| Crystal | Symmetry | Case | Functional | Result | experiment |
|---|---|---|---|---|---|
| PbBi2Te4 | I-4m2 | - | DFT-PBEsol | cell length a 6.263 angstrom; unit-cell edge length c 12.49 angstrom; calculated density 7.695 g/cm³; mean nearest-neighbor separation 3.102 angstrom; shortest Te nearest-neighbour distance 3.071 angstrom; longest Te bond length in the first coordination shell 3.176 angstrom | PbBi2Te4 (trigonal, R-3m): density 7.93 g/cm³ (X-ray density) |
| EuRhAs2 | Pnma | - | PBE+U | cell length a 21.27 angstrom; cell length b 4.003 angstrom; unit-cell edge length c 4.105 angstrom | - |
| Hf3ZrCN3 | I4mm | - | DFT-PBE | cell length a 4.582 angstrom; unit-cell edge length c 9.193 angstrom; calculated density 11.71 g/cm³; mean nearest-neighbor separation 2.275 angstrom | - |
| CsF | - | 2D sheet | DFT-PBEsol | cell length a 4.121 angstrom; mean nearest-neighbor separation 2.864 angstrom; height difference Δz between the highest and lowest atoms 3.076 angstrom | - |
| MgAl2SnO6 | P-3m1 | - | PBE+D3(BJ) | cell length a 3.100 angstrom; unit-cell edge length c 13.54 angstrom; calculated density 4.318 g/cm³; mean nearest-neighbor separation 1.890 angstrom; shortest Mg nearest-neighbour distance 2.100 angstrom; longest Mg bond length in the first coordination shell 2.100 angstrom | - |
| Ti3NiSi4 | Pm | - | DFT-PBEsol | cell length a 4.939 angstrom; cell length b 3.870 angstrom; unit-cell edge length c 5.906 angstrom; calculated density 4.751 g/cm³; mean nearest-neighbor separation 2.427 angstrom; angle β between the conventional lattice vectors a and c 103.1 deg | - |
| Zr2TiMoSe8 | P2/m | - | PBE+D3(BJ) | cell length a 6.152 angstrom; cell length b 3.550 angstrom; unit-cell edge length c 11.96 angstrom; calculated density 6.091 g/cm³; mean nearest-neighbor separation 2.586 angstrom; angle β between the conventional lattice vectors a and c 90.06 deg | - |
| cinnabar-type HgSe | P3221 | - | PBE+D3(BJ) | cell length a 4.284 angstrom; unit-cell edge length c 9.784 angstrom; calculated density 8.956 g/cm³; mean nearest-neighbor separation 2.564 angstrom; shortest Se nearest-neighbour distance 2.564 angstrom; longest Se bond length in the first coordination shell 2.564 angstrom | HgSe (zincblende, F-43m): density 8.24 g/cm³ (calculated from unit cell) |
| Fe2PdAs | I-4 | - | DFT-PBE | cell length a 9.840 angstrom; unit-cell edge length c 4.571 angstrom | - |
| CdAlGaS4 | P2 | - | DFT-PBE | cell length a 5.637 angstrom; cell length b 10.30 angstrom; unit-cell edge length c 5.640 angstrom; calculated density 3.420 g/cm³; mean nearest-neighbor separation 2.327 angstrom; angle β between the conventional lattice vectors a and c 90.00 deg | - |
| RbMnSbO4 | Pnma | - | PBE+U | cell length a 9.152 angstrom; cell length b 6.353 angstrom; unit-cell edge length c 9.970 angstrom | - |
| Tb8FeAl3 | P63mc | - | DFT-PBE | cell length a 10.26 angstrom; unit-cell edge length c 6.832 angstrom | - |
| α-Si3N4 | P31c | -2.4% biaxial strain in the (0001) plane | DFT-PBEsol | cell length a 7.585 angstrom; unit-cell edge length c 5.718 angstrom; calculated density 3.271 g/cm³; mean nearest-neighbor separation 1.714 angstrom; shortest Si nearest-neighbour distance 1.705 angstrom; longest Si bond length in the first coordination shell 1.741 angstrom | unstrained Si3N4 (P31c): a = 7.752, c = 5.619 Å; unstrained Si3N4 (α, P31c): density 3184 kg/m³ |
| Li6PBi | P-6m2 | - | DFT-PBE | cell length a 4.543 angstrom; unit-cell edge length c 8.066 angstrom; calculated density 3.244 g/cm³; mean nearest-neighbor separation 2.565 angstrom; shortest P nearest-neighbour distance 2.572 angstrom; longest P bond length in the first coordination shell 2.899 angstrom | - |
| SrGeO3 | R32 | 20 GPa | DFT-PBE | cell length a 5.559 angstrom; unit-cell edge length c 13.02 angstrom; calculated density 5.955 g/cm³; mean nearest-neighbor separation 1.983 angstrom; shortest O nearest-neighbour distance 1.908 angstrom; longest O bond length in the first coordination shell 1.945 angstrom | SrGeO3 (triclinic, P-1) at ambient pressure: density 4.47 g/cm³ (direct density measurement) |
| ordered NbW0.5Mo0.5S4 | P-6m2 | -0.5% strain applied along the [11-20] axis | rev-vdW-DF2 | cell length a 3.244 angstrom; unit-cell edge length c 24.43 angstrom; calculated density 5.404 g/cm³; mean nearest-neighbor separation 2.441 angstrom; shortest Mo nearest-neighbour distance 2.423 angstrom; longest Mo bond length in the first coordination shell 2.427 angstrom | - |
| Ti3Mo3Al2C4 | P-3m1 | at 8 GPa | DFT (r2SCAN) | cell length a 3.025 angstrom; unit-cell edge length c 18.27 angstrom; calculated density 6.121 g/cm³; mean nearest-neighbor separation 2.201 angstrom; shortest Al nearest-neighbour distance 2.760 angstrom; longest Al bond length in the first coordination shell 3.025 angstrom | - |
| rhombohedral BiFeO3 | R3c | at 4.5 GPa | DFT-PBE | cell length a 5.579 angstrom; unit-cell edge length c 13.69 angstrom; calculated density 8.445 g/cm³; mean nearest-neighbor separation 2.029 angstrom; shortest Fe nearest-neighbour distance 1.957 angstrom; longest Fe bond length in the first coordination shell 2.117 angstrom | BiFeO3 (R3c) at ambient pressure: a = 5.578, c = 13.865 Å (powder XRD), density 8.31 g/cm³ (polycrystal, pycnometer) |
| VWN2 | Pmm2 | +1.6% isotropic strain within the (001) plane | DFT-PBEsol | cell length a 2.789 angstrom; cell length b 2.846 angstrom; unit-cell edge length c 4.783 angstrom; calculated density 11.49 g/cm³; mean nearest-neighbor separation 2.118 angstrom; shortest V nearest-neighbour distance 2.112 angstrom | - |
| LiNiFeF6 | P321 | - | PBE+U | cell length a 8.696 angstrom; unit-cell edge length c 4.612 angstrom | - |
| BaNi2PAs | I4mm | +1% biaxial strain in the (001) plane | DFT-PBEsol | cell length a 4.001 angstrom; unit-cell edge length c 11.73 angstrom; calculated density 6.378 g/cm³; mean nearest-neighbor separation 2.479 angstrom; shortest Ni nearest-neighbour distance 2.230 angstrom; longest Ni bond length in the first coordination shell 2.337 angstrom | - |
| GdNd3Fe3Si8 | Pmm2 | - | PBE+U | cell length a 4.063 angstrom; cell length b 4.214 angstrom; unit-cell edge length c 15.87 angstrom | - |
| ordered SrHf0.5Ti0.5O3 | Pmm2 | - | DFT-PBEsol | cell length a 4.009 angstrom; cell length b 7.928 angstrom; unit-cell edge length c 4.079 angstrom; calculated density 6.374 g/cm³; mean nearest-neighbor separation 2.078 angstrom | - |
| Fe2RhCo | Cmcm | +1.5% isotropic strain within the (001) plane | DFT-PBE | cell length a 5.951 angstrom; cell length b 8.435 angstrom; unit-cell edge length c 4.076 angstrom; calculated density 8.880 g/cm³; mean nearest-neighbor separation 2.497 angstrom; shortest Rh nearest-neighbour distance 2.557 angstrom | - |
| ordered Hf0.5Zr0.5NbO4 | Amm2 | +1% isotropic strain within the (001) plane | DFT (r2SCAN) | cell length a 3.601 angstrom; cell length b 7.199 angstrom; unit-cell edge length c 10.18 angstrom; calculated density 7.343 g/cm³; mean nearest-neighbor separation 2.056 angstrom; shortest Hf nearest-neighbour distance 2.057 angstrom | - |
| Mn2AgAl | P4/mmm | ferromagnetic (001) sheets with alternating magnetization | DFT (LDA) | cell length a 2.720 angstrom; calculated density 7.686 g/cm³; mean nearest-neighbor separation 2.581 angstrom | - |
| Na2Li2OSe | R3m | 3 GPa | DFT-PBEsol | cell length a 4.114 angstrom; unit-cell edge length c 18.89 angstrom; calculated density 2.785 g/cm³; mean nearest-neighbor separation 2.256 angstrom; longest Se bond length in the first coordination shell 2.672 angstrom; relative volume variation -6.920 % | - |
| NbTiO4 | P4/mmm | +1.6% uniaxial strain along [001] | DFT-PBEsol | cell length a 3.435 angstrom; unit-cell edge length c 4.948 angstrom; calculated density 5.823 g/cm³; mean nearest-neighbor separation 2.116 angstrom; shortest Nb nearest-neighbour distance 2.118 angstrom; longest Nb bond length in the first coordination shell 2.118 angstrom | - |
| VNbO4 | Cmmm | -3.6% strain applied along the [100] axis | DFT-PBEsol | cell length a 6.332 angstrom; cell length b 6.613 angstrom; unit-cell edge length c 3.032 angstrom; calculated density 5.437 g/cm³; mean nearest-neighbor separation 1.957 angstrom; shortest V nearest-neighbour distance 1.943 angstrom | - |
| Zn2AgBiO4 | Pmc21 | +1.5% isotropic strain within the (001) plane | DFT-PBEsol | cell length a 3.107 angstrom; cell length b 11.62 angstrom; unit-cell edge length c 6.104 angstrom; calculated density 7.714 g/cm³; mean nearest-neighbor separation 2.059 angstrom; shortest O nearest-neighbour distance 2.024 angstrom | - |
| ordered Sn0.25Si0.75O2 | Cmmm | +2% isotropic strain within the (001) plane | DFT-PBE | cell length a 6.216 angstrom; cell length b 6.416 angstrom; unit-cell edge length c 5.644 angstrom; calculated density 4.883 g/cm³; mean nearest-neighbor separation 1.818 angstrom; shortest O nearest-neighbour distance 1.772 angstrom | - |
| ScSi2TaO8 | I-4m2 | - | DFT-PBE | cell length a 6.556 angstrom; unit-cell edge length c 5.969 angstrom; calculated density 5.308 g/cm³; mean nearest-neighbor separation 1.720 angstrom; shortest Si nearest-neighbour distance 1.646 angstrom; longest Si bond length in the first coordination shell 1.647 angstrom | - |